LaLuO3 [P3m1] | DFT-PBE | orientationally averaged effective hole mass (harmonic average): 5.069 m₀
ordered WSe$_{1.75}$Te$_{0.25}$ [No. 156], (0001) in-plane biaxial strain of +2% | PBE+D3(BJ) | orientationally averaged effective hole mass (harmonic average): 0.951 m₀ | strain energy: 10.70 meV/atom | average of the two in-plane principal stresses (tension taken as positive): 4.138 GPa
Li2GaScO4 [C2/m] | DFT-PBEsol (remark: doubtful) | orientationally averaged effective hole mass (harmonic average): 1.729 m₀
ordered In$_{0.25}$Sc$_{0.25}$Al$_{0.5}$N [No. 156], (10$\bar{1}$0) in-plane biaxial strain of +2% | rVV10 | orientationally averaged effective hole mass (harmonic average): 0.755 m₀ | strain energy: 8.924 meV/atom | average of the two in-plane principal stresses (tension taken as positive): 5.397 GPa
InSbSe$_{3}$ [No. 160], under biaxial strain of +1.5% in the (0001) plane, other dimensions fixed | mBJ | orientationally averaged effective hole mass (harmonic average): 0.702 m₀
O$_{6}$Si$_{2}$Ti [No. 21], (001) in-plane biaxial strain of -0.75% | DFT-r2SCAN | orientationally averaged effective hole mass (harmonic average): 2.021 m₀ | strain energy: 0.662 meV/atom | average of the two in-plane principal stresses (tension taken as positive): -0.870 GPa
ordered In$_{0.5}$Ga$_{0.5}$Se [No. 160] | PBEsol+D3(BJ) | orientationally averaged effective hole mass (harmonic average): 0.136 m₀
CdGa$_{2}$GeN$_{4}$ [No. 82], (001) in-plane biaxial strain of -0.75% | DFT-PBEsol (remark: doubtful) | orientationally averaged effective hole mass (harmonic average): 0.304 m₀
beta-Si3N4 [P63/m], -2.25% biaxial strain in the (10-10) plane | GFN1-xTB (tight binding) | orientationally averaged effective hole mass (harmonic average): 1.718 m₀ | strain energy: 12.77 meV/atom | average of the two in-plane principal stresses (tension taken as positive): -8.182 GPa
MoNa$_{2}$O$_{6}$Ti [No. 146] | rev-vdW-DF2 (remark: doubtful) | orientationally averaged effective hole mass (harmonic average): 2.896 m₀
Hf$_{2}$SSe$_{5}$Zr [No. 156] | DFT-PBE (remark: doubtful: the gap is so narrow that the bands may be inverted) | orientationally averaged effective hole mass (harmonic average): 0.251 m₀
Al$_{2}$BaO$_{6}$Zr [No. 155] | DFT-PBEsol | orientationally averaged effective hole mass (harmonic average): 1.053 m₀
Al$_{3}$In$_{2}$N$_{8}$Y$_{3}$ [No. 8], (001) in-plane biaxial strain of -2.4% | DFT-PBEsol | orientationally averaged effective hole mass (harmonic average): 0.672 m₀ | strain energy: 16.95 meV/atom | average of the two in-plane principal stresses (tension taken as positive): -9.623 GPa
ordered In$_{0.5}$Ga$_{0.5}$AlO$_{3}$ [No. 146], (0001) in-plane biaxial strain of -3.6% | SCAN | orientationally averaged effective hole mass (harmonic average): 2.050 m₀
orthorhombic cesium lead bromide, uniaxial strain ∥ [100]: +2% | DFT-r2SCAN | orientationally averaged effective hole mass (harmonic average): 1.592 m₀ | strain energy: 0.493 meV/atom | uniaxial stress σ (positive in tension): 0.222 GPa; vs observed: unstrained CsPbBr3 (Pnma): hole mass = 0.26 m_e (angle-resolved photoelectron spectroscopy)
MgPbS$_{2}$ [No. 156] | mBJ | orientationally averaged effective hole mass (harmonic average): 0.753 m₀
Ga$_{5}$InN$_{6}$ [No. 8], uniaxial strain ∥ [001]: +1% | DFT-PBEsol | orientationally averaged effective hole mass (harmonic average): 0.397 m₀ | strain energy: 1.090 meV/atom | uniaxial stress σ (positive in tension): 3.057 GPa
ordered Sn$_{0.75}$Si$_{0.25}$O$_{2}$ [No. 10] | DFT-PBEsol | orientationally averaged effective hole mass (harmonic average): 1.549 m₀
Cd2SiGeO6 [R3] | DFT (LDA) (remark: doubtful) | orientationally averaged effective hole mass (harmonic average): 2.259 m₀
GeLi$_{8}$O$_{8}$Ti [No. 38] | DFT-PBE (remark: doubtful) | orientationally averaged effective hole mass (harmonic average): 2.402 m₀
GaInO$_{3}$ [No. 8], uniaxial strain ∥ [010]: +1.5% | vdW-DF-C09 (remark: doubtful) | orientationally averaged effective hole mass (harmonic average): 3.687 m₀
GeSi$_{2}$ [No. 12] | DFT-PBE | orientationally averaged effective hole mass (harmonic average): 0.188 m₀
YNbO$_{4}$ (yttrium niobate) [No. 115] | DFT-PBE | orientationally averaged effective hole mass (harmonic average): 1.466 m₀
BrI$_{2}$In$_{3}$ [No. 187] | MS2 | orientationally averaged effective hole mass (harmonic average): 0.223 m₀
MgGeO3 [R32], +0.8% biaxial strain in the (11-20) plane | DFT-PBE (remark: doubtful) | orientationally averaged effective hole mass (harmonic average): 2.450 m₀
HfO$_{6}$SnZn$_{2}$ [No. 14], (010) in-plane biaxial strain of -1.5% | DFT-PBEsol (remark: doubtful) | orientationally averaged effective hole mass (harmonic average): 1.524 m₀
BN$_{4}$Sc$_{3}$ [No. 11] | DFT-r2SCAN | orientationally averaged effective hole mass (harmonic average): 0.787 m₀
ordered PbZr$_{0.5}$Ti$_{0.5}$O$_{3}$ [No. 25] | DFT-r2SCAN (remark: doubtful) | orientationally averaged effective hole mass (harmonic average): 0.541 m₀
Nb$_{2}$O$_{8}$ScY [No. 3], (001) in-plane biaxial strain of +1.5% | rev-vdW-DF2 | orientationally averaged effective hole mass (harmonic average): 1.926 m₀
InAl3As4 [Pm], at 0.5 GPa | DFT-PBEsol | orientationally averaged effective hole mass (harmonic average): 0.215 m₀
AlLi$_{5}$N$_{2}$Te [No. 123] | rSCAN | orientationally averaged effective hole mass (harmonic average): 0.598 m₀
alpha-lead fluoride | DFT (LDA) | orientationally averaged effective hole mass (harmonic average): 1.602 m₀